DFT results

Al5N3O3 in Pmm2 was studied in DFT (r2SCAN), where its lattice parameter along the a axis equals 3.058 Å, its b-axis length equals 9.285 Å, its c-axis length equals 4.369 Å, its mass density equals 3.010 g/cc and its average nearest-neighbor distance equals 1.792 Å. VMn3 in Pm-3m was studied in RPA@PBEsol (remark: doubtful: it includes the strain energy of another functional's geometry), where its E_f equals 0.09 eV atom⁻¹. CrZrWN3 in P3m1 was studied in PET-OMat-S (machine-learned potential), where its E_f equals -0.72 eV atom⁻¹. Within revTPSS, TiCuAl2 in P4/mmm is found to have a volume per atom of 14.3 Å³ per atom. GaAl3 in Cmmm was studied in hybrid DFT (HSE06), where its calculated energy gap equals 0.00 eV. Within vdW-DF3-opt1, Sc3HfZn4 in P4/mmm is found to have a volume per atom of 17.7 Å³ per atom. Within DFT (r2SCAN), BaCaZnCd in F-43m (remark: doubtful) is found to have a λ of 0.699. Within DFT-PBEsol, RbKAuSb in P21/m (on the lattice of RbKAuAs) (remark: doubtful) is found to have a static dielectric constant ε_0 of 11.9. Within AM05, MgCd3Hg2Te6 in P3m1 is found to have a volume per atom of 34.7 Å³ per atom. Within SevenNet-l3i5 (machine-learned potential), BaCdPt2Al in I-4m2 is found to have a volume per atom of 23.0 Å³ per atom. Within PET-OMAD-S (machine-learned potential), Nb6C3N2 in C2/m is found to have a Hill-averaged shear modulus G_H of 130.0 GPa, an E_VRH of 332.2 GPa, a Voigt-Reuss-Hill Poisson ratio ν_VRH of 0.278, a longitudinal wave velocity of the polycrystalline aggregate of 7.255 km/s, an aggregate shear-wave velocity V_S of 4.027 km/s and a Debye temperature from elastic constants of 588.2 K. Mo3Si4 in I4/mmm was studied in optPBE-vdW, where its calculated energy gap equals 0.00 eV. Within DFT (r2SCAN), Sc2VZnN in P4/mmm is found to have an E_f of -0.97 eV atom⁻¹. Within OFR2, Mo2RuNi in Cmmm is found to have a volume per atom of 13.7 Å³ per atom. yttrium hypocarbide electride in R-3m (+1.6% biaxial strain parallel to (0001)) was studied in hybrid DFT (HSE06), where its mean density of states in a window of roughly ±0.2 eV centred on E_F equals 0.519 states/eV per atom, its average electron speed at the Fermi level equals 1.910 10⁵ m/s, its energy difference ΔE with respect to the unstrained lattice equals 6.929 meV per atom and its direction-averaged in-plane stress σ_ip (positive for tension) equals 3.043 GPa. Within r2SCAN+rVV10, LuZnNO in P4/mmm is found to have a volume per atom of 11.8 Å³ per atom. Na4InI5 in Immm was studied in PET-MAD-S 1.6 (machine-learned potential), where its E_f equals -1.39 eV atom⁻¹. cinnabar-type cadmium(II) telluride in P3_121 was studied in PET-MAD-S 1.6+D3(BJ) (machine-learned potential) (remark: without LO-TO splitting), where its highest optical phonon frequency at Γ equals 166 cm⁻¹. Experiment gives CdTe (F-43m) a highest zone-centre phonon of 141 cm⁻¹ (Raman scattering). Within r2SCAN-L, GaAlNSb in P3m1 is found to have an E_f of -0.37 eV atom⁻¹. ZrTaSi in P4/nmm was studied in PET-OMAD-S (machine-learned potential), where its minimum optical phonon frequency ω_min at the Γ point (imaginary modes negative) equals 127.0 cm⁻¹. Within DFT-PBEsol, BaLa2SnO6 in R3 (uniaxial [0001] strain of +3%, laterally clamped) is found to have a static dielectric constant ε_0 of 20.9. Within DFT (r2SCAN), ZrPdIn2 in P4/mmm is found to have a mean density of states in a window of roughly ±0.2 eV centred on E_F of 0.382 states/eV per atom, an average electron speed at the Fermi level of 6.460 10⁵ m/s, an unscreened plasma energy averaged over polarisation directions of 4.923 eV, a ħω_p,ab of 4.771 eV, a bare c-axis plasma frequency ω_p,c of 5.216 eV and a ρ_0λ averaged over transport directions of 14.79 10⁻¹⁶ Ω m². Within rMS-RPBEl, TiNbWAl in I4/mmm is found to have a volume per atom of 16.5 Å³ per atom. La2Pt2Al in Immm was studied in AM05, where its calculated energy gap equals 0.00 eV.